PrY (space group R-3m) was studied in PET-OMat-S (machine-learned potential) (remark: not the ground state), where its elastic modulus C44 equals 17.56 GPa, its ν_VRH equals 0.275, its polycrystalline P-wave velocity equals 3.217 km/s, its shear sound speed (polycrystalline) equals 1.792 km/s and its θD^el equals 183.2 K.
Within GGA-PBEsol, Mg7Li (space group P-6m2) (under biaxial strain of -1% in the (0001) plane) is found to have an atomic volume of 21.6 Å³/atom.
Within GGA-PBE, PbSnTe2 (space group Pmma) (under biaxial strain of +1% in the (001) plane) (remark: doubtful) is found to have a D(E) averaged from about 0.2 eV below to about 0.2 eV above EF of 0.087 states/eV per atom.
Within GGA-PBEsol, antiperovskite La3AlC (under biaxial strain of -1.5% in the (001) plane) (remark: doubtful: the k-mesh, or the interpolation on it, may be too coarse) is found to have a D(E) averaged from about 0.2 eV below to about 0.2 eV above EF of 0.788 states/eV per atom.
Measurements on MnCO3 (R-3c) find a formation enthalpy of -894.1 kJ/mol (rhodochrosite, 298.15 K). Within PBE+U, calcite-type MnCO3 is found to have a formation energy per atom of -2.01 eV atom⁻¹.
Li2Ca (space group Fd-3m) was studied in MACE-MPA-0 (machine-learned potential), where its GH equals 6.76 GPa, its modulus of elasticity (Hill average) equals 17.15 GPa, its elastic modulus C11 equals 18.69 GPa, its elastic modulus C12 equals 9.11 GPa, its elastic modulus C44 equals 8.52 GPa and its ν_VRH equals 0.268.
Within r²SCAN, LiCu2VF7 (space group C2/c) is found to have a max. atomic spin moment ms of 1.800 Bohr magnetons.
Within GGA-PBE, HfSn2SiO8 (space group Cmmm) is found to have an electron effective mass m* of 0.30 mₑ.
Within GGA-PBE, LaLi2InO4 (space group C2/m) (at 10 GPa) is found to have a calculated minimum direct energy gap of 2.974 eV.
Y2ScAlO6 (space group P-6m2) was studied in DFT-LDA, where its direction-averaged hole mass mh (harmonic mean) equals 1.315 mₑ.
Within AM05, CuO (space group P4_2/mmc) is found to have a D(E) averaged from about 0.2 eV below to about 0.2 eV above EF of 0.539 states/eV per atom and a mean carrier speed at the Fermi energy of 3.047 10⁵ m/s.
ZrVCu6 (space group Pmm2) was studied in GGA-PBE, where its crystal density equals 8.049 g/cm³, its nearest-neighbor distance averaged over all atoms equals 2.558 Å, its a equals 4.292 Å, its unit-cell edge length b equals 5.714 Å, its unit-cell parameter c equals 4.403 Å and its average V-site bond length (12 nearest neighbors) equals 2.630 Å.
Within GGA-PBEsol, ordered Ge0.25Si0.75C (space group P3m1) is found to have an elastic modulus C33 of 517.6 GPa and an elastic modulus C44 of 147.5 GPa.
Within GGA-PBE, Al3As2Sb (space group C222) is found to have a formation energy per atom of -0.35 eV atom⁻¹.
NaSb (space group P63/mmc) was studied in AM05, where its D(E) averaged from about 0.2 eV below to about 0.2 eV above EF equals 0.724 states/eV per atom.
Ir2Cu (space group P4/mmm) was studied in PET-OMat-S (machine-learned potential), where its atomic volume equals 15.5 Å³/atom.
Within r²SCAN, GeCS4 (space group I-4) is found to have an electron effective mass m* of 0.94 mₑ.
In experiments on unstrained NaCuSe (P4/nmm), a = 4.1, c = 6.82 Å (diffraction). NaCuSe (space group P4/nmm) (under biaxial strain of +2.4% in the (110) plane) was studied in GGA-PBE, where its a equals 4.111 Å, its unit-cell parameter c equals 7.063 Å, its crystal density equals 4.611 g/cm³, its nearest-neighbor distance averaged over all atoms equals 2.701 Å, its minimum first-shell distance around Se equals 2.573 Å and its longest Se bond length in the first coordination shell equals 2.573 Å.
InGa2P3 (space group I-4m2) (strained +2.25% in shear between [100] and [001]) was studied in HSE06@PBE, where its calculated minimum direct energy gap equals 1.972 eV.
Within PET-OMat-S (machine-learned potential), ordered Ga1.5Al0.5O3 (space group R3) (under biaxial strain of -1% in the (0001) plane) is found to have an atomic volume of 9.6 Å³/atom.
In experiments on ZnTe (F-43m), the electron mass is 0.13 m_e. ZnTe (space group P6_3mc) was studied in PBE+D3, where its electron effective mass m* equals 0.09 mₑ.
HfZrCN (space group P4/mmm) was studied in GGA-PBEsol, where its a equals 3.239 Å, its unit-cell parameter c equals 4.580 Å, its crystal density equals 10.22 g/cm³ and its nearest-neighbor distance averaged over all atoms equals 2.290 Å.
Within rev-vdW-DF2, SnZnS2 (space group R-3m) is found to have an a of 3.847 Å, a unit-cell parameter c of 46.66 Å, a crystal density of 4.135 g/cm³, a nearest-neighbor distance averaged over all atoms of 2.467 Å, a minimum first-shell distance around Zn of 2.300 Å and a longest Zn bond length in the first coordination shell of 2.300 Å.
MgScGaO4 (space group R3m) (+4.5% uniaxial strain along [0001]) was studied in optB86b-vdW, where its direction-averaged hole mass mh (harmonic mean) equals 2.696 mₑ, its E(ε) − E(0) equals 11.78 meV per atom and its stress along the uniaxial loading direction (positive for tension) equals 7.653 GPa.